Measurements on unstrained ZnO (P63mc) find a volume of 11.90 Å³/atom (293 K, diffraction). GGA-PBEsol predicts that B4 zinc oxide (+1.5% isotropic strain within the (0001) plane) has a volume of 12.0 Å³ per atom.
revTPSS predicts that gamma-titanium aluminide (P4/mmm) (uniaxial [100] strain of -2%) has a volume of 15.7 Å³ per atom.